First-principles data

Within DD-r²SCANH+SOC, Hf1 Pt1 S8 Sn2 (C2/m) (-3% (100) biaxial strain) is found to have a calculated band-gap energy of 1.68 eV.

Al3As3Si3SeS2 (P31m) was studied in HSE06+D3, where its calculated band-gap energy equals 1.85 eV.

Cd3Mg2SeTe4 (I-4m2) (at 1 GPa) was studied in HSE06, where its calculated band-gap energy equals 1.98 eV.

Within MGGAC, GaAl2N3 (Cmc21) (on the lattice of InAl2N3) is found to have a calculated band-gap energy of 3.57 eV. Experiment gives GaAl2N3 (alloy, P63mc) a band gap of 4.87 eV (film, optical transmittance and reflectance).

Within HSE06, S6 Se1 Te1 Zn8 (Pm) is found to have a calculated band-gap energy of 2.80 eV.

Within HSE06, Cd1 S4 Se2 Zn5 (P3m1) is found to have a calculated band-gap energy of 1.86 eV.

Within PBEsol+DMFT, Mn1 Ta2 (I4/mmm) is found to have a calculated band-gap energy of 0.00 eV.

AuCuZnAl (P4mm) was studied in HISS+SOC, where its calculated band-gap energy equals 0.00 eV.